DFT results

compound & space group & case & functional & remark & magnetization M [Bohr magnetons per atom] & experimental value \\
\hline
TaNbMnNi$_5$ & P2$_1$/m & - & DFT-PBE & - & 0.3 & - \\
NbMoV2O8 & Pmmm & - & DFT-PBE & - & 0.3 & - \\
NbZrTi$_2$O$_8$ & Pmm2 & - & DFT-PBEsol & - & 0.1 & - \\
MnZnOS & P3m1 & -2.25% uniaxial strain along [0001], other dimensions held & TASK & - & 1.2 & - \\
Ni$_2$CoPtAl$_4$ & P4/mmm & on the lattice of Ru2CoPtAl4 & r2SCAN+rVV10 & - & 0.1 & - \\
Ni$_3$Cu$_3$InSn & Pmm2 & on the lattice of Ni3Au3InSn & AM05 & - & 0.1 & - \\
matlockite-type SmOCl & - & +1.6% biaxial strain in the (110) plane, other dimensions held & DFT-HSE06 & - & 1.7 & - \\
Rb$_2$MnO$_3$ & Cmce & - & PBE+U & - & 0.5 & - \\
VMoS$_2$Te$_2$ & P$\bar{6}$m2 & - & DFT (LDA) & - & 0.0 & - \\
CoAgCu2 & P4/mmm & - & r2SCAN+rVV10 & - & 0.5 & - \\
MnSe$_2$ & Pa$\bar{3}$ & - & DFT (LDA) & - & 0.3 & MnSe2 (P-3m1): saturation moment per atom = 1.3 μB (monolayer, film, approximate, MBE-grown on GaSe-seeded GaAs) \\
CrTi$_2$HfN$_4$ & Pmmm & - & DFT-PBE & - & 0.2 & - \\
CuSn$_2$GeO$_4$ & Cm & - & DFT (LDA) & - & 0.0 & - \\
CrOBr & - & nanosheet & WC & - & 1.0 & - \\
FeB$_2$N$_3$ & R32 & - & DFT-r2SCAN & - & 0.3 & - \\
Co$_2$NiPtGe$_2$Si$_2$ & P4mm & - & DFT-PBEsol & - & 0.0 & - \\
BaFeCO$_2$ & P4/mmm & - & LAK & - & 0.4 & - \\
TiS & F$\bar{4}$3m & - & DFT-PBE & - & 0.4 & - \\
VAsBr & - & sheet, on the lattice of TaAsBr & DFT-PBE & - & 0.1 & - \\
Pb$_2$FeNbO$_6$ & Pmm2 & spins alternating (001) planes & B3LYP & - & 0.0 & - \\
IrMoO4 & Cmmm & - & DFT (LDA) & not the ground state & 0.0 & - \\
MnSn2 & I4/mcm & -1% uniaxial strain along [100] & DFT-PBE & - & 0.7 & - \\
AgCrSe2 & R3m & +0.5% biaxial strain in the (0001) plane & PBE+U & - & 0.8 & unstrained AgCrSe2 (hexagonal delafossite-type, polar R3m): saturation moment per atom = 0.7 μB (single crystal, in a saturating field, pulsed-field magnetization) \\
NiAs-type MnSe & - & +1% biaxial strain in the (0001) plane & DFT (LDA) & - & 0.0 & - \\
HfVPtSe$_6$ & P3m1 & - & DFT-r2SCAN & - & 0.1 & - \\
FeZnTe2 & P-4m2 & - & rev-vdW-DF2 & - & 0.0 & - \\
BeFeNi$_2$ & P4/mmm & +2.25% biaxial strain in the (001) plane & LAK & - & 1.0 & - \\
CoCuAl2 & P4/mmm & - & DFT (LDA) & - & 0.0 & - \\
VSnAs$_2$Cl$_2$ & P2/m & at 0.5 GPa & r2SCAN+rVV10 & - & 0.2 & - \\
LiMnAs & P4/nmm & -1% uniaxial strain along [110] & DFT-PBEsol & - & 0.5 & - \\
FeNiB$_2$ & I$\bar{4}$m2 & - & vdW-DF-C09 & - & 0.3 & - \\
Cd$_2$FeClBr$_5$ & P3m1 & on the lattice of Mg2FeClBr5 & DFT-r2SCAN & - & 0.4 & - \\